First-principles data

| Compound | Symmetry | System | Method | Result | expt. |
|---|---|---|---|---|---|
| antiperovskite Mn3SnN | Pm-3m | - | DFT (r2SCAN) | a-axis lattice constant 4.101 Å; theoretical density 7.165 g/cm³; average nearest-neighbour interatomic distance 2.220 Å; average distance from Mn to its 2 nearest neighbors 2.050 Å | a = 4.06 Å |
| Zn2Co2Ge | P-3m1, #164 | uniaxial [11-20] strain of -2.4% | DFT (r2SCAN) | a-axis lattice constant 3.951 Å; cell parameter along the c axis 4.962 Å; theoretical density 8.105 g/cm³; average nearest-neighbour interatomic distance 2.386 Å; minimum first-shell distance around Co 2.324 Å; first-shell Co bond distance (max.) 2.616 Å | - |